{"formula": "tetragonal Ga2Se2Te", "sg": "I41md, tetragonal", "case": "+4.5% equibiaxial strain in (100), other strain components zero", "xc": "r²SCAN+D3(BJ)", "computed Eg (direct) [eV]": 1.731}
{"formula": "orthorhombic GaAl2P3", "sg": "Imm2, orthorhombic", "xc": "revM06", "computed Eg (direct) [eV]": 3.933}
{"formula": "trigonal CsIrTe2", "sg": "P-3m1, trigonal", "xc": "RS-DDH", "computed Eg (direct) [eV]": 1.779}
{"formula": "Cs2KRbAu2P2", "sg": "Pm", "case": "at 4 GPa", "xc": "GW (G0W0@r²SCAN)", "computed Eg (direct) [eV]": 1.544}
{"formula": "tetragonal ordered MgS0.2Se0.8", "sg": "I4/mmm, tetragonal", "xc": "LDA (VWN)", "computed Eg (direct) [eV]": 1.943}
{"formula": "trigonal Sr2SF2", "sg": "P-3m1, trigonal", "xc": "HSE06", "computed Eg (direct) [eV]": 4.574}
{"formula": "tetragonal BAl4Sb5", "sg": "I-4, tetragonal", "xc": "LDA", "computed Eg (direct) [eV]": 1.459}
{"formula": "KSrCO3F", "sg": "P-6m2", "case": "-3% biaxial strain in the (0001) plane", "xc": "HSE06@PBE", "computed Eg (direct) [eV]": 6.051, "observed": "unstrained KSrCO3F (P-6m2): optical gap = 6.36 eV (single crystal, UV transmission cut-off wavelength)"}
{"formula": "orthorhombic InGaS3", "sg": "Cmc21, orthorhombic", "case": "ε_biax = +0.75% in the (010) plane", "xc": "rVV10", "computed Eg (direct) [eV]": 1.270, "observed": "unstrained InGaS3 (P61): band gap = 2.73 eV (imaging spectroscopic ellipsometry)"}
{"formula": "tetragonal barium molybdate(VI)", "case": "+0.8% axial strain in the [100] direction", "xc": "DD-r²SCANH", "computed Eg (direct) [eV]": 7.037, "observed": "unstrained BaMoO4 (scheelite, I41/a): optical gap = 4.3 eV (powder, solid-state synthesis at 900 C, crystallite size 154 nm, UV-Vis absorption)"}
{"formula": "monoclinic lithium metagermanate", "sg": "Cc, monoclinic", "xc": "PBE0", "computed Eg (direct) [eV]": 6.173, "observed": "Li2GeO3 (Cmc21): optical gap = 6.0 eV"}
{"formula": "tetragonal LaInAl2N4", "sg": "I-4, tetragonal", "xc": "DD-r²SCANH", "computed Eg (direct) [eV]": 2.512}